First-principles data

compound & symmetry & case & theory & remark & result & measured \\
\hline
NiCu$_{5}$ (11$\bar{2}$0) surface & P$\bar{3}$m1 & 3.8 Å slab & HSE12s & doubtful & density of states within about 0.2 eV of the Fermi energy 0.218 states/eV per atom & - \\
K$_{5}$LiSbAs & R3m & - & HSE03 & - & V/N 35.6 Å3/atom & - \\
GaAl$_{3}$As$_{2}$P$_{2}$ & Pm & - & HSE06@PBE & - & calculated energy gap 2.13 eV & - \\
Sc$_{3}$Ru$_{2}$Ir & P4/mmm & - & PBEsol & - & elastic stiffness c33 281.2 GPa; elastic stiffness c44 61.93 GPa; Poisson's ratio ν$_{H}$ in the Hill approximation 0.317; longitudinal acoustic velocity (polycrystalline average) 5.346 km s⁻¹; aggregate shear-wave velocity V$_{S}$ 2.770 km s⁻¹; elastic Debye temperature θ$_{D}$ 367.0 K & - \\
Li$_{17}$CoO$_{18}$ & Cm & dopants on nearby sites & PBEsol & - & total magnetic moment per cell 4 μ_B; maximum spin magnetic moment on a single atom 1.696 μ_B & - \\
Ca$_{2}$CuFeO$_{3}$S & P4/nmm & - & PBEsol & - & lattice parameter a 3.746 Å; unit-cell parameter c 14.78 Å; crystallographic density D$_{x}$ 4.478 g/cm³; mean nearest-neighbour (NN) spacing 2.115 Å; smallest interatomic separation 1.887 Å & a = 3.829, c = 14.959 Å (300 K, synchrotron powder X-ray diffraction) \\
tristrontium diarsenide (Sr$_{3}$As$_{2}$) & Immm & (100) surface, 9.1 Å slab & r2SCAN+rVV10 & - & γ$_{surf}$ 0.83 J/m2 & - \\
MnFeCoPd (110) surface & P4mm & 7.7 Å slab & HSE06 & - & calculated energy gap 0.00 eV & - \\
Sc3AsTe3 & P21/m & (010) surface, 3.9 Å film & HSE06 & doubtful: this k-mesh is coarse for a metal & conduction band minimum below the vacuum level 4.06 eV & - \\
RbIn$_{5}$S$_{8}$ & C2/m & Se atom occupying a S lattice site (site 4 of 4), 1 of 16 replaced & r2SCAN & - & lattice parameter a 19.28 Å; lattice parameter b 3.893 Å; unit-cell parameter c 9.371 Å; avg. dopant–NN distance (3 neighbors) 2.671 Å; volume change per atom 1.157 % & - \\
Ca$_{6}$Sn$_{2}$NF & I4/mmm & - & GW (G₀W₀@r2SCAN) & - & calculated largest energy gap near the Fermi level 0.940 eV; calculated HOMO-LUMO gap 0.940 eV & - \\
RhPd$_{14}$Ag & Amm2 & neutral Rh on the Pd site (site 3 of 7), 48-atom supercell, elemental reference states & r2SCAN & - & ΔE$_{f}$ 0.21 eV & - \\
Ga3SeS2 & Cm & - & PET-OMAD-S+D3(BJ) (machine-learned potential) & - & min. optical phonon freq. at Γ (imag. as negative) 54.90 cm-1 & - \\
FrPbSb (010) surface & C2/m & 9.2 Å slab & r2SCAN & - & mean nearest-neighbour (NN) spacing 3.229 Å; slab thickness d between the centres of the outermost atoms 6.807 Å; smallest interatomic separation 2.811 Å & - \\
TaVSi2As2 & P4mm & Cr substituting for V, 1 in 4 & SCAN+rVV10 & - & density of states within about 0.4 eV of the Fermi energy 0.270 states/eV per atom; degree of spin polarisation around E$_{F}$ 10.38 %; total magnetic moment per cell 1.407 μ_B; maximum spin magnetic moment on a single atom 1.770 μ_B & - \\
La$_{3}$AuGa$_{3}$Ge$_{2}$ & P$\bar{6}$2m & - & PET-MAD-S 1.6 (machine-learned potential) & without LO-TO splitting & highest Γ-point phonon frequency 170 cm-1 & - \\
Pt$_{2}$Pd$_{5}$Al & Pbam & neutral missing Pt atom, 32-atom supercell & r2SCAN & - & average outward movement of the atoms coordinating the defect site -0.039 Å; maximum atomic displacement in the host lattice 0.216 Å & - \\
RbCrSe2 & R3m & (11-20) surface, 7.6 Å film & PBEsol & - & γ$_{surf}$ 0.47 J/m2 & - \\
K$_{5}$AuBi$_{2}$ & R$\bar{3}$m & neutral K on the Au site, 32-atom supercell & HSE06 & doubtful & calculated largest energy gap near the Fermi level 0.774 eV; calculated HOMO-LUMO gap 0.774 eV & - \\
TaCo$_{5}$ (100) surface & Cmmm & 3.6 Å slab & r2SCAN & doubtful & degree of spin polarisation around E$_{F}$ -25.98 % & - \\
La$_{5}$Ru$_{2}$Ga & Fmmm & Lu atom occupying a La lattice site (site 1 of 3), 1 of 20 replaced & r2SCAN & - & substitutional energy -0.15 eV & - \\
In2GaTeSe2 & Cm & sheet, 1 layer & rVV10 & - & cleavage energy E$_{cl}$ 0.33 J/m2 & - \\
VMoF$_{6}$ & P4/mmm & - & HSE06 & - & maximum spin magnetic moment on a single atom 2.569 μ_B & - \\
Ca$_{2}$MnPd$_{3}$As$_{4}$ & P$\bar{4}$m2 & Zr atom occupying a Ca lattice site, 1 of 8 replaced & PBEsol & - & density of states within about 0.4 eV of the Fermi energy 0.469 states/eV per atom; degree of spin polarisation around E$_{F}$ -1.49 %; maximum spin magnetic moment on a single atom 3.465 μ_B & - \\